Calculated properties

antifluorite Na₂Se (Fm-3m, #225) was studied in PBE+D3(BJ), where its computed smallest direct gap equals 2.138 eV.
Within PET-MAD-S 1.6 (machine-learned potential), Ruddlesden-Popper Sr2TiO4 (I4/mmm) (-1% biaxial strain in the (001) plane) is found to have a volume of 13.4 Å³ per atom. In the lab, unstrained Sr2TiO4 (I4/mmm) shows a volume of 13.58 Å³/atom (diffraction).
Within DFT (PBEsol), tetragonal InAl₃N₂As₂ (P-4m2, #115) is found to have a volume of 16.4 Å³ per atom.
tetragonal CsSnP (P4/nmm, #129) was studied in MACE-MPA-0 (machine-learned potential), where its formation energy equals -0.11 eV per atom.
rocksalt CsF was studied in DFT (PBEsol), where its mean electron effective mass equals 0.40 electron masses.
Within PET-OMat-S (machine-learned potential), orthorhombic TaWAl₆ (Cmmm, #65) is found to have a formation energy of -0.23 eV per atom.
Within PET-OMAD-S (machine-learned potential), rock-salt CsBr (Fm-3m) is found to have a volume of 46.4 Å³ per atom.
rhombohedral LiSbTe₂ (R-3m, #166) was studied in DFT (PBEsol), where its elastic constant C33 equals 50.19 GPa, its elastic constant C44 equals 22.49 GPa, its Poisson's ratio (Hill average) equals 0.244, its longitudinal speed of sound in a polycrystal equals 3.328 km/s, its transverse speed of sound in a polycrystal equals 1.938 km/s and its elastic Debye temperature equals 212.4 K.
tetragonal Ge₃Si (P-4m2, #115) was studied in DFT (r2SCAN), where its formation energy equals 0.01 eV per atom.
Within DFT (PBEsol), stishovite (SiO₂) is found to have an elastic constant C44 of 239.3 GPa, a highest zone-centre vibration of the computed cell of 926.2 cm⁻¹, a Poisson's ratio (Hill average) of 0.210, a longitudinal speed of sound in a polycrystal of 11.63 km/s, a transverse speed of sound in a polycrystal of 7.042 km/s and an elastic Debye temperature of 1165 K. When it is measured, the C44 is 252 GPa (stishovite (rutile structure), 298 K), the Poisson's ratio is 0.217 (stishovite, 298 K, isotropic aggregate average from single-crystal elastic constants), the longitudinal speed of sound is 11.771 km/s (stishovite, single crystal, 298 K, Hill average from single-crystal constants, Brillouin scattering), the transverse speed of sound is 7.405 km/s (stishovite, single crystal, 298 K, Hill average from single-crystal constants, Brillouin scattering) and the Debye temperature is 1217 K (stishovite, from elastic constants, from room-temperature mean sound velocity).
tetragonal HfNbC₂ (P4/nmm, #129) (2/2 superlattice) was studied in PET-OMAD-S (machine-learned potential), where its volume equals 11.6 Å³ per atom.
Within HSE03, trigonal SrAlGeH (P3m1, #156) is found to have a computed band gap of 0.94 eV.
CdHgSe2 (P-4m2) was studied in hybrid DFT (HSE06), where its computed band gap equals 0.35 eV.
orthorhombic InAlPAs (Pmm2, #25) was studied in RPBE, where its mean electron effective mass equals 0.08 electron masses.
Within PET-OMAD-S (machine-learned potential), tetragonal WAs (I4₁md, #109) is found to have an elastic constant C44 of 76.16 GPa, a Poisson's ratio (Hill average) of 0.344, a longitudinal speed of sound in a polycrystal of 4.804 km/s, a transverse speed of sound in a polycrystal of 2.342 km/s and an elastic Debye temperature of 311.0 K.
Within Tersoff (force field), zincblende SiGe (F-43m, #216) (biaxial ε∥ = -1.5%, (001) plane) is found to have a volume of 20.9 Å³ per atom.
tetragonal HgZn₂SeTe₂ (I-4m2, #119) was studied in rSCAN, where its hole mass (harmonic mean over directions) equals 0.145 m_e.
CsCl-type IrAl was studied in DFT (PBE) (remark: doubtful: it includes the strain energy of another functional's geometry), where its formation energy equals -0.90 eV per atom. In experiments on it, the formation enthalpy is -185.5 kJ/mol (powder, direct synthesis calorimetry).
Within PET-OMAD-S (machine-learned potential), cubic AlSb (under 4 GPa) is found to have a volume of 27.2 Å³ per atom. When AlSb (F-43m) at ambient pressure is measured, the volume is 28.86 Å³/atom (diffraction).
cubic W₃Ru (Pm-3m, #221) (lattice parameters set to W₃Ni values) was studied in DFT (PBEsol), where its density of states within about 0.2 eV of the Fermi level equals 0.904 states/eV per atom, its mean Fermi velocity equals 6.325 10⁵ m/s, its Drude plasma energy (mean over directions) equals 8.875 eV and its resistivity times mean free path, ρλ (mean over directions) equals 4.619 10⁻¹⁶ Ω m².
tetragonal NiCuAl₂ (P4/mmm, #123) was studied in DFT (PBEsol), where its volume equals 12.2 Å³ per atom.
fluorite-type LaH₂ (biaxially strained by -1.5% in the (001) plane, cell otherwise fixed) was studied in DFT (PBEsol), where its mean distance to the nearest neighbour equals 2.399 Å, its shortest distance from H to its first shell of neighbours equals 2.399 Å and its longest distance from H to its first shell of neighbours equals 2.399 Å.
L12 ScAl₃ (Pm-3m, #221) (biaxial ε∥ = -3%, (110) plane) was studied in PET-OMAD-S (machine-learned potential), where its energy relative to the unstrained cell equals 19.52 meV/atom and its mean in-plane stress, positive in tension equals -6.521 GPa.
Within DFT (PBE), Zr2CP (P-3m1) is found to have a density of states within about 0.2 eV of the Fermi level of 0.582 states/eV per atom and a mean Fermi velocity of 3.172 10⁵ m/s.